Relaxed structures from a DFT study of Re on Pb's site in PbTiO3 (P4mm)

They can include metastable forms and reference structures, such as a clean host or a free molecule. Learned potentials proposed many of the starting structures, and made any amorphous part.

A periodic cell (O69Pb22ReTi23, atomic moments summing to 2.8 μB), relaxed in r2SCAN:
115
Lattice="-11.5269 3.8423 0 0 -11.5269 4.4826 -3.8423 7.6846 8.9651" pbc="T T T"
Re -11.493 3.819 1.632
O -3.871 -1.951 1.665
O -9.569 -0.037 1.682
O -5.738 0.003 1.704
O -1.998 0.02 1.743
O -7.645 1.896 1.673
O -3.867 1.962 1.685
O -11.53 1.785 1.753
O -9.459 3.867 1.761
Ti -1.974 -1.973 2.107
Ti -5.765 -1.913 2.144
Ti -9.562 1.892 2.121
Ti -1.98 2.009 2.129
Ti -9.603 -1.924 2.163
Ti -5.768 1.94 2.158
O -5.762 -5.756 3.926
O -1.911 -5.755 3.918
O -9.614 -1.902 3.923
O -5.746 -1.905 3.905
O -1.965 -1.949 3.866
O -9.562 1.898 3.883
O -5.768 1.942 3.921
O -1.961 1.989 3.886
O -9.553 5.82 3.891
O -1.963 -9.56 4.002
O -9.57 -5.723 4.016
Pb -7.639 -7.661 4.574
Pb -3.853 -7.641 4.586
Pb -11.516 -3.79 4.57
Pb -7.658 -3.798 4.596
Pb -3.843 -3.814 4.59
Pb -11.518 0.022 4.585
Pb -7.677 0.024 4.605
Pb -3.847 0.02 4.588
Pb -7.654 3.871 4.623
Pb -3.846 3.887 4.644
Pb -11.519 3.864 4.719
O -5.774 -7.657 6.193
O -1.937 -7.633 6.173
O -11.524 -5.674 6.229
O -7.641 -5.691 6.172
O -3.835 -5.727 6.181
O -9.584 -3.786 6.172
O -5.739 -3.805 6.183
O -1.914 -3.813 6.17
O -11.522 -1.896 6.182
O -7.675 -1.882 6.204
O -3.833 -1.888 6.175
O -9.609 0.023 6.183
O -5.75 0.02 6.181
O -11.526 1.949 6.159
O -7.683 1.937 6.205
O -3.837 1.935 6.199
O -13.436 3.86 6.158
O -9.61 3.855 6.172
O -5.758 3.857 6.23
O -11.526 5.77 6.174
O -7.673 5.772 6.23
O -13.448 7.701 6.237
Ti -9.538 -5.687 6.616
Ti -5.742 -5.732 6.642
Ti -1.917 -5.724 6.635
Ti -5.756 -1.902 6.647
Ti -1.935 -1.915 6.635
Ti -9.598 1.919 6.648
Ti -9.602 -1.893 6.652
Ti -5.76 1.927 6.655
Ti -13.461 5.785 6.655
Ti -9.586 5.784 6.652
Ti -5.742 5.781 6.744
O -5.749 -5.734 8.402
O -13.455 -1.892 8.393
O -9.611 -1.91 8.412
O -5.742 -1.919 8.405
O -13.461 1.916 8.389
O -9.626 1.914 8.402
O -5.752 1.903 8.414
O -13.459 5.747 8.41
O -9.604 5.769 8.406
O -5.788 5.731 8.49
O -13.42 9.586 8.496
Pb -7.705 7.704 9.05
Pb -11.543 -3.802 9.114
Pb -7.652 -3.835 9.12
Pb -11.558 0.001 9.133
Pb -7.673 -0.025 9.121
Pb -3.844 -0.04 9.13
Pb -11.553 3.813 9.128
Pb -7.703 3.817 9.072
Pb -3.839 3.793 9.055
Pb -11.517 7.679 9.084
Pb -3.843 -3.838 9.163
O -5.802 3.8 10.643
O -3.839 -5.763 10.739
O -9.607 -3.835 10.684
O -5.771 -3.843 10.738
O -11.541 -1.917 10.711
O -7.678 -1.921 10.707
O -3.841 -1.92 10.742
O -13.442 0.003 10.74
O -9.618 -0.002 10.684
O -5.757 -0.02 10.704
O -11.544 1.913 10.712
O -7.695 1.89 10.679
O -3.842 1.916 10.678
O -13.453 3.825 10.713
O -9.612 3.828 10.672
O -11.521 5.741 10.672
Ti -9.607 -1.911 11.132
Ti -9.612 1.926 11.131
Ti -5.769 1.907 11.123
Ti -13.461 -1.897 11.231
Ti -5.75 -1.935 11.222
Ti -13.464 1.908 11.234
O -9.598 -1.912 12.891

A periodic cell (O69Pb22ReTi23, charge +2, atomic moments summing to 1 μB), relaxed in r2SCAN:
115
Lattice="-11.5269 3.8423 0 0 -11.5269 4.4826 -3.8423 7.6846 8.9651" pbc="T T T"
Re -11.528 4.136 0.6
O -11.533 2.226 1.308
O -1.754 0.083 1.635
O -9.775 3.931 1.629
O -3.823 -1.834 1.714
O -9.708 0.036 1.664
O -5.817 0.018 1.684
O -3.832 1.881 1.699
O -7.73 2.016 1.69
Ti -1.927 -1.924 2.035
Ti -9.612 1.919 2.019
Ti -5.793 -1.9 2.135
Ti -5.779 1.929 2.123
Ti -9.642 -1.955 2.153
Ti -1.997 2.007 2.187
O -1.803 -1.883 3.787
O -9.728 1.95 3.771
O -10.112 -6.242 3.947
O -5.691 -5.782 3.947
O -1.882 -5.735 3.927
O -9.636 -1.893 3.908
O -5.81 -1.918 3.894
O -5.772 1.933 3.876
O -1.962 1.962 3.936
O -9.555 5.808 3.934
Pb -7.688 -7.705 4.527
Pb -3.883 -7.608 4.577
Pb -3.808 -3.81 4.587
Pb -11.512 -3.736 4.573
Pb -7.619 -3.746 4.582
Pb -7.694 0.04 4.595
Pb -3.84 0.018 4.615
Pb -11.504 0.054 4.581
Pb -11.508 3.835 4.599
Pb -3.856 3.843 4.636
Pb -7.68 3.857 4.625
O -5.722 -7.684 6.125
O -1.911 -7.678 6.147
O -3.827 -5.749 6.143
O -5.778 -3.836 6.138
O -7.686 -1.916 6.135
O -7.694 -5.802 6.157
O -11.521 -5.723 6.17
O -9.599 -3.826 6.162
O -1.913 -3.819 6.187
O -11.509 -1.921 6.191
O -3.834 -1.915 6.177
O -9.605 0.026 6.204
O -5.777 0.008 6.165
O -11.514 1.945 6.195
O -7.697 1.928 6.195
O -3.851 1.921 6.212
O -13.447 3.844 6.175
O -9.593 3.844 6.211
O -5.777 3.838 6.214
O -11.52 5.773 6.222
O -7.683 5.776 6.187
O -13.438 7.683 6.229
Ti -5.754 -5.763 6.588
Ti -1.897 -5.731 6.616
Ti -9.591 -1.875 6.648
Ti -5.755 -1.903 6.625
Ti -9.524 -5.67 6.668
Ti -1.902 -1.904 6.662
Ti -9.604 1.939 6.697
Ti -5.775 1.913 6.66
Ti -13.44 5.747 6.656
Ti -9.606 5.759 6.665
Ti -5.764 5.754 6.674
O -5.763 -5.772 8.342
O -13.441 -1.92 8.37
O -9.566 -1.896 8.406
O -5.784 -1.908 8.376
O -13.422 1.943 8.415
O -5.782 1.899 8.422
O -13.447 5.726 8.421
O -9.589 5.776 8.432
O -5.854 5.775 8.419
O -13.369 9.633 8.408
O -9.602 1.943 8.459
Pb -3.843 -3.928 9.012
Pb -3.849 3.815 8.98
Pb -11.542 7.652 9.04
Pb -7.705 7.658 9.033
Pb -11.52 -3.817 9.135
Pb -7.678 -3.839 9.117
Pb -11.497 -0.022 9.117
Pb -3.849 -0.037 9.098
Pb -7.706 3.807 9.081
Pb -7.626 -0.054 9.195
Pb -11.591 3.777 9.181
O -3.844 -1.976 10.539
O -5.751 -3.873 10.597
O -13.45 -0.029 10.584
O -3.846 1.907 10.636
O -5.657 3.883 10.648
O -3.844 -5.779 10.69
O -9.604 -3.835 10.714
O -11.509 -1.903 10.674
O -9.563 0 10.723
O -7.648 1.949 10.708
O -9.602 3.852 10.706
O -11.566 5.776 10.678
O -7.622 -1.962 10.849
O -5.716 -0.06 10.824
O -13.498 3.777 10.81
O -11.566 1.885 10.852
Ti -13.451 -1.931 11.145
Ti -5.738 1.894 11.134
Ti -5.652 -2.056 11.194
Ti -9.579 -1.927 11.172
Ti -13.55 1.779 11.177
Ti -9.606 1.922 11.153
O -5.263 -2.389 12.93
O -9.662 -1.914 12.929

A periodic cell (O69Pb22ReTi23, charge +4, atomic moments summing to 1 μB), relaxed in r2SCAN:
115
Lattice="-11.5269 3.8423 0 0 -11.5269 4.4826 -3.8423 7.6846 8.9651" pbc="T T T"
Re -11.512 3.834 0.881
O -5.827 0.037 1.598
O -1.783 0.001 1.573
O -7.744 1.991 1.648
O -11.508 2.068 1.631
O -9.743 3.823 1.623
O -3.869 -1.833 1.675
O -9.671 0.052 1.671
O -3.859 1.886 1.678
Ti -2.05 -2.013 2.088
Ti -9.643 -1.925 2.097
Ti -5.814 -1.891 2.106
Ti -5.801 1.934 2.08
Ti -2.03 2.04 2.077
Ti -9.514 1.821 2.225
O -1.97 -1.94 3.835
O -5.801 1.94 3.837
O -1.927 1.919 3.818
O -9.595 5.802 3.833
O -5.822 -5.797 3.878
O -1.897 -5.776 3.901
O -9.514 -5.66 3.897
O -9.659 -1.945 3.858
O -5.809 -1.896 3.866
O -1.993 -9.527 3.963
O -9.578 1.883 3.968
Pb -7.546 -7.602 4.44
Pb -3.84 -7.645 4.495
Pb -11.502 -3.762 4.471
Pb -7.665 -3.781 4.499
Pb -3.994 3.773 4.519
Pb -3.853 -3.816 4.585
Pb -11.539 0.015 4.591
Pb -7.674 0.001 4.605
Pb -3.857 0.004 4.57
Pb -11.558 3.851 4.645
Pb -7.685 3.887 4.596
O -5.761 -7.681 6.083
O -11.517 -5.897 6.059
O -7.677 -5.814 6.136
O -5.772 -3.849 6.15
O -3.858 -1.921 6.144
O -3.865 1.938 6.135
O -5.776 3.847 6.138
O -13.463 3.861 6.134
O -11.531 5.771 6.133
O -13.45 7.717 6.148
O -1.878 -7.652 6.191
O -3.803 -5.777 6.177
O -9.663 -3.828 6.175
O -1.936 -3.847 6.188
O -11.552 -1.9 6.178
O -7.709 -1.93 6.167
O -9.623 0.01 6.193
O -5.778 0.011 6.173
O -11.546 1.932 6.166
O -7.69 1.935 6.193
O -9.618 3.862 6.175
O -7.689 5.774 6.18
Ti -5.723 -5.751 6.597
Ti -1.908 -5.715 6.624
Ti -9.489 -5.646 6.565
Ti -9.61 -1.876 6.645
Ti -5.784 -1.912 6.598
Ti -1.945 -1.887 6.616
Ti -9.606 1.94 6.606
Ti -5.784 1.929 6.617
Ti -13.474 5.819 6.577
Ti -9.6 5.781 6.612
Ti -5.75 5.784 6.648
O -5.769 -5.772 8.345
O -13.486 5.816 8.341
O -9.601 -1.9 8.401
O -5.768 -1.922 8.359
O -13.473 1.976 8.37
O -9.617 1.952 8.378
O -5.73 2.01 8.386
O -5.846 5.672 8.391
O -9.638 5.85 8.38
O -13.442 -1.899 8.472
Pb -3.933 3.719 8.94
Pb -7.759 7.696 8.932
Pb -11.42 -3.934 9.005
Pb -3.982 -3.698 9.045
Pb -3.852 -0.017 9.048
Pb -11.429 0.16 8.987
Pb -7.736 3.827 8.984
Pb -11.576 3.857 9.036
Pb -11.499 7.629 8.989
Pb -7.66 -3.81 9.086
Pb -7.666 -0.015 9.082
Ti -13.463 -1.882 10.369
O -3.84 -5.779 10.585
O -9.615 -3.834 10.632
O -11.557 -1.912 10.639
O -13.427 0.009 10.588
O -9.618 0.036 10.626
O -3.864 1.948 10.595
O -11.53 1.957 10.614
O -13.461 3.862 10.631
O -9.623 3.889 10.649
O -5.731 3.857 10.632
O -11.569 5.823 10.601
O -5.795 -3.821 10.667
O -7.692 -1.898 10.664
O -3.861 -1.875 10.656
O -5.779 0.014 10.679
O -7.687 1.968 10.659
Ti -9.636 -1.896 11.051
Ti -13.464 1.923 11.118
Ti -5.778 1.902 11.103
Ti -9.609 1.965 11.071
Ti -5.769 -1.911 11.178
O -3.709 -3.964 12.654
O -9.629 -1.894 12.821

A periodic cell (O36Pb11ReTi12, charge +3, atomic moments summing to 1.9 μB), relaxed in r2SCAN with forces of up to 0.24 eV/Å left:
60
Lattice="7.6846 -3.8423 4.4826 3.8423 7.6846 -4.4826 -3.8423 7.6846 4.4826" pbc="T T T"
Re 3.983 7.527 -3.94
O 3.855 5.869 -2.814
Ti 5.831 5.695 -2.259
O 1.983 9.569 -0.603
O 5.782 5.748 -0.506
O 1.891 5.826 -0.475
Pb 7.786 3.87 0.071
Pb 0.002 7.718 0.119
Pb 7.718 7.693 0.079
Pb 3.855 11.46 0.133
Pb 3.896 3.926 0.173
Pb 3.881 7.776 0.239
Pb -0.069 11.402 0.216
O 0.018 1.668 1.519
O 9.869 3.812 1.532
O 5.815 0.023 1.606
O 1.786 -0.034 1.669
O 3.784 1.862 1.715
O 7.762 2.012 1.703
O 1.815 3.827 1.744
O 5.728 3.847 1.694
O 3.844 5.748 1.746
O 7.755 5.654 1.702
O -0.074 5.847 1.834
O 1.952 7.728 1.757
O 5.846 7.748 1.847
O 3.897 9.699 1.845
O 1.851 11.539 1.752
O -0.052 9.562 1.853
Ti 5.796 1.951 2.085
Ti 1.869 5.811 2.146
Ti 5.791 5.823 2.148
Ti 9.613 5.793 2.126
Ti 1.931 1.977 2.161
Ti 5.933 9.794 2.154
Ti 9.575 1.862 2.258
Ti 1.91 9.606 2.25
O 5.768 -1.842 3.831
O 5.827 1.857 3.839
O 6.429 10.283 3.82
O 1.837 1.937 3.913
O 5.818 5.776 3.908
O 1.936 5.861 3.903
O -2.406 6.238 3.941
O -2.578 8.945 3.856
O 1.91 9.601 4.006
Pb 3.857 3.906 4.38
Pb 0.042 7.696 4.547
Pb 3.819 7.666 4.531
Pb 7.586 0.046 4.568
O 3.882 1.943 5.979
O 5.708 3.835 6.014
O 1.946 3.904 5.994
O 3.852 5.81 6.001
O -0.022 5.814 6.188
O 5.815 0.015 6.275
O 5.798 7.679 6.383
Ti 1.939 5.806 6.569
Ti 5.672 2.031 6.674
Ti 5.608 5.616 6.687

A periodic cell (O36Pb11ReTi12, charge +3, atomic moments summing to 1.9 μB), relaxed in r2SCAN with forces of up to 0.16 eV/Å left:
60
Lattice="7.6846 -3.8423 4.4826 3.8423 7.6846 -4.4826 -3.8423 7.6846 4.4826" pbc="T T T"
Re 3.643 7.833 -3.783
O 3.747 6.019 -3.008
Ti 5.823 5.739 -2.455
O 5.651 5.839 -0.703
O 1.833 1.897 -0.553
O 1.89 5.701 -0.619
O 1.836 9.681 -0.509
Pb 7.584 3.766 0.013
Pb 3.866 3.871 0.026
Pb 0.013 3.926 0.062
Pb -0.025 7.675 0.107
Pb 3.861 7.687 0.117
Pb 7.595 7.746 0.08
Pb 3.847 11.525 0.066
O 1.635 0.036 1.427
O 7.689 1.98 1.646
O 5.714 3.813 1.629
O -0.059 1.798 1.686
O 3.841 1.792 1.678
O 1.868 3.81 1.702
O 9.668 3.882 1.673
O -0.007 5.75 1.678
O 3.815 5.739 1.658
O 7.669 5.723 1.683
O 1.916 7.69 1.711
O 5.742 7.689 1.692
O -0.021 9.584 1.722
O 3.834 9.67 1.695
O 1.799 11.574 1.699
O 5.853 -0.08 1.792
Ti 9.515 1.819 2.105
Ti 5.765 1.851 2.115
Ti 2.011 1.962 2.058
Ti 5.729 5.726 2.116
Ti 1.911 5.78 2.131
Ti 1.91 9.598 2.121
Ti 5.777 9.627 2.147
Ti 9.466 5.878 2.224
O 1.969 1.803 3.812
O 6.43 -2.591 3.909
O 5.775 1.919 3.868
O -1.884 5.736 3.941
O 5.759 5.731 3.866
O 1.919 5.813 3.894
O 1.949 9.596 3.894
O 5.806 9.759 3.894
Pb 3.928 3.776 4.498
Pb 0.092 7.603 4.512
Pb 3.814 7.614 4.504
Pb 7.643 7.662 4.519
O 1.928 3.85 6.034
O 3.881 5.74 6.048
O 3.845 1.884 6.133
O 5.784 -0.016 6.197
O 5.755 3.818 6.177
O 5.79 7.68 6.182
O 0.017 5.805 6.276
Ti 2.125 5.611 6.642
Ti 5.749 1.94 6.673
Ti 5.785 5.706 6.667

A periodic cell (O36Pb11ReTi12, charge +1), relaxed in r2SCAN with forces of up to 0.17 eV/Å left:
60
Lattice="7.6846 -3.8423 4.4826 3.8423 7.6846 -4.4826 -3.8423 7.6846 4.4826" pbc="T T T"
Re 4.03 8.049 -3.636
O 3.922 6.111 -2.977
Ti 5.892 5.707 -2.358
O 5.709 5.826 -0.608
O 2.043 5.873 -0.618
O 1.846 9.722 -0.55
O 1.542 1.575 -0.388
Pb 7.778 3.805 0.076
Pb 3.933 3.893 0.088
Pb 0.002 3.971 0.053
Pb 0.011 7.718 0.147
Pb 3.879 7.706 0.073
Pb 0.007 11.502 0.143
Pb 3.931 11.482 0.096
O 2.03 -0.066 1.567
O 3.916 1.891 1.629
O 2.003 3.872 1.594
O 5.79 3.862 1.625
O 7.725 5.752 1.625
O 7.793 2.041 1.708
O -0.048 2.167 1.731
O 9.829 3.97 1.683
O 0.028 5.767 1.674
O 3.893 5.788 1.662
O 1.956 7.705 1.717
O 5.814 7.712 1.669
O 3.869 9.66 1.729
O 5.902 -0.048 1.821
O 1.847 11.537 1.765
O -0.016 9.562 1.893
Ti 1.933 1.906 2.005
Ti 5.789 1.919 2.093
Ti 9.664 1.932 2.11
Ti 1.972 5.753 2.108
Ti 5.801 5.772 2.096
Ti 9.543 5.884 2.167
Ti 1.957 9.578 2.211
Ti 5.806 9.603 2.201
Ti -1.933 9.482 2.318
O 1.949 1.862 3.792
O 5.768 1.997 3.853
O -1.789 5.664 3.939
O 1.969 5.727 3.867
O 5.857 5.786 3.853
O 6.336 -2.308 3.996
O 2.057 9.557 3.972
O 5.75 9.558 3.95
Pb 3.79 0.12 4.537
Pb 3.895 3.786 4.534
Pb 0.2 7.565 4.622
Pb 3.932 7.66 4.612
O 5.731 0.06 6.113
O 1.992 3.833 6.139
O 3.954 5.746 6.116
O 3.863 1.933 6.168
O 5.79 3.842 6.197
O 5.858 7.705 6.348
O 0.114 5.741 6.356
Ti 5.785 1.923 6.684
Ti 2.135 5.636 6.752

A periodic cell (O36Pb11ReTi12, charge -1, atomic moments summing to 1.9 μB), relaxed in r2SCAN with forces of up to 0.58 eV/Å left:
60
Lattice="7.6846 -3.8423 4.4826 3.8423 7.6846 -4.4826 -3.8423 7.6846 4.4826" pbc="T T T"
O 3.896 5.645 -2.788
Ti 5.762 5.782 -2.373
O 2.097 5.804 -0.691
O 2.076 9.568 -0.705
O 5.781 5.74 -0.595
O 2.051 1.739 -0.527
Pb 3.837 3.93 0.06
Pb 7.735 3.866 0.064
Pb 3.877 7.647 0.12
Pb 0.086 7.704 0.144
Pb 7.692 7.667 0.093
Pb 3.846 11.433 0.101
Pb 0.087 11.541 0.122
O 0.026 1.761 1.376
O 3.848 1.955 1.59
O 1.881 3.873 1.614
O 5.749 -0.072 1.704
O 7.705 1.801 1.706
O 5.833 3.84 1.656
O 9.513 3.824 1.71
O 3.891 5.694 1.739
O 7.722 5.789 1.668
O 2.028 7.636 1.721
O 5.783 7.655 1.725
O 0.095 9.493 1.722
O 3.89 9.549 1.731
O 1.953 11.433 1.712
O 2.075 -0.04 1.783
O 0.049 5.872 1.928
Ti 1.932 1.877 1.994
Ti 5.75 1.914 2.006
Ti 9.719 1.992 2.005
Ti 9.671 5.736 2.02
Ti -1.897 5.725 2.212
Ti 5.809 5.736 2.172
Ti 1.986 9.565 2.221
Ti 5.8 9.57 2.23
Ti 1.956 5.721 2.25
Re 7.708 -2.249 3.807
O 1.897 1.931 3.754
O 5.641 1.939 3.775
O 5.67 -2.056 3.917
O 5.833 5.679 3.939
O -1.906 5.657 3.959
O 1.997 5.671 4.016
O 1.993 9.546 3.988
O 5.744 9.503 3.993
Pb 7.727 0.525 4.348
Pb 3.879 3.673 4.539
Pb -0.059 7.613 4.554
Pb 3.901 7.713 4.599
O 5.867 0.016 6.102
O 5.79 3.772 6.091
O -0.005 5.645 6.146
O 3.856 1.855 6.184
O 1.923 3.745 6.156
O 3.857 5.615 6.244
O 5.794 7.587 6.172
Ti 1.899 5.693 6.509
Ti 5.813 5.695 6.545

A periodic cell (O69Pb22ReTi23, charge +5), relaxed in r2SCAN with forces of up to 0.13 eV/Å left:
115
Lattice="-11.5269 3.8423 0 0 -11.5269 4.4826 -3.8423 7.6846 8.9651" pbc="T T T"
Re -11.53 3.865 0.968
O -1.766 0 1.53
O -5.841 0.052 1.594
O -11.499 2.098 1.586
O -9.767 3.828 1.588
O -3.885 -1.822 1.661
O -9.68 0.056 1.683
O -3.874 1.894 1.679
O -7.747 2.014 1.656
Ti -2.088 -2.052 2.037
Ti -2.073 2.099 2.042
Ti -9.646 -1.928 2.099
Ti -5.826 -1.883 2.102
Ti -5.808 1.952 2.091
Ti -9.496 1.807 2.223
O -1.962 -1.931 3.779
O -1.919 1.919 3.774
O -5.806 1.958 3.847
O -9.598 5.802 3.791
O -5.812 -5.796 3.875
O -1.885 -5.77 3.898
O -9.508 -5.663 3.942
O -9.675 -1.939 3.863
O -5.818 -1.89 3.861
O -1.997 -9.521 4.017
O -9.583 1.895 3.96
Pb -7.507 -7.581 4.4
Pb -11.499 -3.662 4.447
Pb -3.85 -7.599 4.472
Pb -7.639 -3.745 4.484
Pb -4.001 3.793 4.535
Pb -3.85 -3.796 4.582
Pb -11.542 0.046 4.595
Pb -7.67 0.011 4.615
Pb -3.852 0.013 4.558
Pb -7.684 3.904 4.608
Pb -11.563 3.859 4.654
O -11.508 -5.9 6.021
O -5.752 -7.67 6.078
O -7.657 -5.805 6.138
O -5.767 -3.839 6.145
O -3.856 -1.908 6.137
O -3.864 1.946 6.139
O -13.461 3.87 6.125
O -11.535 5.776 6.12
O -13.453 7.719 6.147
O -1.882 -7.62 6.205
O -3.794 -5.762 6.177
O -9.663 -3.799 6.178
O -1.936 -3.827 6.193
O -11.552 -1.884 6.189
O -7.708 -1.918 6.172
O -9.624 0.026 6.204
O -5.778 0.018 6.173
O -11.551 1.947 6.169
O -7.694 1.95 6.205
O -9.627 3.873 6.179
O -5.771 3.858 6.163
O -7.691 5.781 6.211
Ti -9.442 -5.597 6.529
Ti -5.707 -5.738 6.604
Ti -1.906 -5.678 6.648
Ti -5.779 -1.907 6.604
Ti -1.952 -1.871 6.63
Ti -9.612 1.95 6.618
Ti -5.788 1.929 6.619
Ti -13.474 5.82 6.583
Ti -9.606 5.787 6.611
Ti -9.604 -1.85 6.664
Ti -5.746 5.79 6.691
O -13.488 5.82 8.348
O -5.756 -5.76 8.353
O -9.594 -1.881 8.421
O -5.76 -1.919 8.365
O -13.482 1.986 8.382
O -9.623 1.966 8.39
O -5.724 2.005 8.391
O -5.836 5.679 8.437
O -9.659 5.877 8.383
O -13.451 -1.869 8.495
Pb -3.932 3.674 8.896
Pb -7.836 7.714 8.89
Pb -11.422 -3.932 8.998
Pb -11.437 0.174 9.006
Pb -7.762 3.798 8.964
Pb -11.592 3.85 9.047
Pb -11.506 7.624 8.976
Pb -7.643 -3.804 9.101
Pb -3.986 -3.693 9.08
Pb -7.662 -0.029 9.09
Pb -3.854 -0.043 9.065
Ti -13.461 -1.876 10.394
O -3.839 -5.77 10.635
O -9.616 -3.832 10.626
O -11.556 -1.903 10.639
O -13.429 0.015 10.638
O -9.619 0.043 10.636
O -3.864 1.944 10.594
O -11.534 1.962 10.637
O -5.731 3.843 10.621
O -9.628 3.899 10.648
O -11.577 5.838 10.603
O -5.794 -3.818 10.709
O -7.686 -1.899 10.685
O -3.864 -1.873 10.701
O -5.781 0.006 10.706
O -7.686 1.972 10.657
O -13.464 3.862 10.657
Ti -9.635 -1.891 11.039
Ti -5.78 1.894 11.098
Ti -9.608 1.977 11.063
Ti -5.77 -1.913 11.229
Ti -13.467 1.926 11.161
O -3.739 -3.917 12.735
O -9.635 -1.893 12.815

A periodic cell (O69Pb22ReTi23, charge +2, atomic moments summing to 1 μB), relaxed in r2SCAN:
115
Lattice="-11.5269 3.8423 0 0 -11.5269 4.4826 -3.8423 7.6846 8.9651" pbc="T T T"
Re -11.686 3.687 0.743
O -9.835 3.775 1.46
O -3.855 -1.889 1.694
O -9.641 0.002 1.713
O -5.804 0.024 1.696
O -1.896 -0.027 1.675
O -3.845 1.885 1.698
O -11.557 1.951 1.678
O -7.703 1.994 1.68
Ti -5.8 -1.908 2.132
Ti -9.537 1.86 2.127
Ti -1.991 1.988 2.117
Ti -9.619 -1.955 2.153
Ti -2.031 -2.022 2.193
Ti -5.778 1.941 2.155
O -9.647 5.672 3.773
O -5.775 -5.807 3.891
O -1.916 -5.786 3.888
O -9.574 -5.748 3.926
O -9.624 -1.963 3.911
O -1.975 -1.966 3.939
O -5.799 -1.928 3.889
O -1.897 1.946 3.866
O -9.568 1.972 3.874
O -5.79 1.969 3.91
Pb -7.663 -7.7 4.468
Pb -3.859 -7.657 4.538
Pb -11.535 -3.82 4.487
Pb -7.675 -3.828 4.545
Pb -3.865 -3.851 4.604
Pb -11.514 0.011 4.604
Pb -7.665 0.021 4.623
Pb -3.87 0.016 4.628
Pb -11.495 3.878 4.612
Pb -3.86 3.867 4.623
Pb -7.631 3.913 4.69
O -11.588 -5.995 5.957
O -5.738 -7.707 6.118
O -7.719 -5.877 6.141
O -11.522 -1.907 6.133
O -1.852 -7.705 6.154
O -3.832 -5.797 6.158
O -9.69 -3.889 6.165
O -5.797 -3.876 6.162
O -1.922 -3.845 6.163
O -7.708 -1.958 6.161
O -3.863 -1.935 6.172
O -9.591 0.011 6.19
O -5.784 0.005 6.189
O -11.515 1.932 6.179
O -3.85 1.921 6.194
O -7.672 1.957 6.205
O -13.461 3.849 6.172
O -9.592 3.869 6.204
O -11.522 5.763 6.19
O -13.46 7.686 6.173
O -5.718 3.913 6.362
O -7.629 5.807 6.361
Ti -9.577 -5.754 6.505
Ti -5.76 -5.792 6.597
Ti -1.905 -5.749 6.606
Ti -9.616 -1.919 6.616
Ti -5.78 -1.927 6.615
Ti -1.922 -1.913 6.602
Ti -9.6 1.934 6.641
Ti -13.446 5.769 6.632
Ti -5.76 1.959 6.68
Ti -9.583 5.775 6.692
Ti -5.623 5.9 6.75
O -5.772 -5.798 8.348
O -13.428 -1.925 8.359
O -9.611 -1.937 8.372
O -5.784 -1.935 8.371
O -13.452 1.921 8.361
O -5.765 1.899 8.436
O -9.579 1.959 8.404
O -13.458 5.792 8.397
O -9.653 5.796 8.45
O -13.491 9.571 8.392
O -5.237 6.299 8.492
Pb -3.806 -3.817 9.022
Pb -3.806 3.775 9.03
Pb -11.528 7.656 9.039
Pb -7.748 7.722 9.03
Pb -7.662 -3.869 9.086
Pb -11.533 -3.847 9.081
Pb -11.539 -0.011 9.068
Pb -7.675 -0.043 9.066
Pb -3.842 -0.038 9.066
Pb -11.566 3.817 9.079
Pb -7.771 3.758 9.072
O -3.829 -5.739 10.591
O -5.742 -3.843 10.573
O -7.675 -1.962 10.643
O -3.838 -1.92 10.646
O -13.43 -0.002 10.647
O -7.688 1.932 10.64
O -3.847 1.909 10.65
O -9.613 -3.862 10.652
O -11.528 -1.928 10.672
O -9.596 -0.013 10.653
O -5.775 -0.022 10.683
O -11.529 1.915 10.659
O -13.454 3.829 10.665
O -9.604 3.845 10.651
O -5.756 3.844 10.656
O -11.552 5.77 10.659
Ti -13.444 -1.91 11.125
Ti -9.597 -1.937 11.085
Ti -5.743 -1.941 11.126
Ti -13.461 1.893 11.143
Ti -9.62 1.906 11.092
Ti -5.766 1.894 11.094
O -9.588 -1.944 12.849
O -5.783 -2 12.876

A periodic cell (O36Pb11ReTi12, charge +2, atomic moments summing to 1 μB), relaxed in r2SCAN with forces of up to 0.16 eV/Å left:
60
Lattice="7.6846 -3.8423 4.4826 3.8423 7.6846 -4.4826 -3.8423 7.6846 4.4826" pbc="T T T"
Re 3.661 7.561 -3.836
O 3.806 5.817 -2.879
Ti 5.835 5.689 -2.401
O 1.943 1.888 -0.573
O 5.757 5.795 -0.642
O 1.945 9.648 -0.632
O 1.9 5.699 -0.549
Pb 3.873 3.825 0.049
Pb 7.63 7.723 0.04
Pb 7.65 3.824 0.057
Pb 0.003 7.671 0.077
Pb 3.919 7.736 0.145
Pb 0.035 11.441 0.074
Pb 3.87 11.483 0.054
O 1.676 -0.085 1.401
O -0.046 1.689 1.516
O 3.82 1.764 1.649
O 5.728 3.797 1.635
O 9.638 3.791 1.64
O 0.004 5.739 1.648
O 3.851 5.717 1.65
O 5.835 -0.069 1.689
O 7.708 1.914 1.659
O 1.866 3.769 1.666
O 7.69 5.678 1.652
O 1.942 7.676 1.682
O 0.022 9.563 1.677
O 1.869 11.515 1.693
O 5.803 7.707 1.77
O 3.904 9.638 1.808
Ti 1.952 1.9 1.983
Ti 5.767 1.869 2.075
Ti 1.925 5.744 2.062
Ti 5.756 5.763 2.112
Ti 9.545 5.805 2.092
Ti 9.537 1.796 2.181
Ti 1.962 9.558 2.166
Ti 5.917 9.727 2.201
O 1.891 1.768 3.738
O 5.776 1.874 3.832
O 1.95 5.775 3.824
O 5.947 -2.177 3.891
O -1.909 5.685 3.86
O 5.768 5.707 3.865
O 1.9 9.537 3.925
O 6.311 10.142 3.926
Pb 7.666 -0.02 4.479
Pb 3.924 3.841 4.466
Pb 0.032 7.618 4.459
Pb 3.798 7.567 4.547
O 3.866 1.884 6.039
O 1.956 3.822 6.019
O 5.813 -0.047 6.115
O 5.78 3.804 6.122
O 3.885 5.728 6.082
O 0.014 5.779 6.202
O 5.799 7.654 6.194
Ti 5.787 1.91 6.596
Ti 2.012 5.691 6.625
Ti 5.787 5.694 6.64
